DyTiGe (P4/nmm): calculated and measured properties

### Volume
| source | value | notes |
|---|---|---|
| DFT-PBE | 21.07 Å³/atom | calculated |
| DFT-r2SCAN | 20.92 Å³/atom | calculated |
| measured | 20.63 Å³/atom | diffraction |